DFT results

- HfTiNb4Mn2P4 (Pm): PBEsol formation energy -0.90 eV per atom
- Cr2O5 (Pmmn): revPBE (remark: doubtful: it includes the strain energy of another functional's geometry) formation energy -1.64 eV per atom
- In3Se2S (Cm), isolated sheet, 1 layer thick: PBEsol+D3 formation energy -0.48 eV per atom
- CdSnPBi (R3m): PET-MAD-S 1.6 (machine-learned potential) formation energy -0.06 eV per atom
- tetragonal SrHfO3 (I4/mcm): PBE formation energy -3.45 eV per atom; vs experimental value: SrHfO3 (Pnma): formation enthalpy = -1784 kJ/mol (298 K, Kubaschewski's thermochemical tables)
- NaLi3H8O4Cl4 (C2/m): LDA (remark: doubtful: it includes the strain energy of another functional's geometry) formation energy -1.56 eV per atom
- AgP2VSe6 (C2), sheet, 1 layer: r²SCAN+D3(BJ) (remark: doubtful: the cells may differ in a second way, such as a distortion that only some of them made, so their differences needn't come from the stated change) formation energy -0.31 eV per atom
- VAg3 (Pm-3m): MACE-MPA-0 (machine-learned potential) formation energy 0.37 eV per atom
- SnGe2 (C2/m): PET-MAD-S 1.6 (machine-learned potential) formation energy 0.04 eV per atom
- Sr4Pt3AuAs4 (P63/mmc): MACE-MPA-0 (machine-learned potential) formation energy -1.00 eV per atom
- In2Ga2AlP4As (Cm): LDA (remark: doubtful: it includes the strain energy of another functional's geometry) formation energy -0.33 eV per atom
- Ga3Al2NP4 (R3m): PBEsol formation energy -0.40 eV per atom
- Al4B4AsP5Sb2 (P1): SevenNet-0 (machine-learned potential) formation energy -0.13 eV per atom
- Sc3Al2InN6 (Cm): PBEsol formation energy -1.38 eV per atom
- Nb3TiO8 (Cmmm): MACE-MPA-0 (machine-learned potential) formation energy -2.75 eV per atom
- ordered Ga0.5Al0.5N (P3m1): PET-OMat-S (machine-learned potential) formation energy -0.99 eV per atom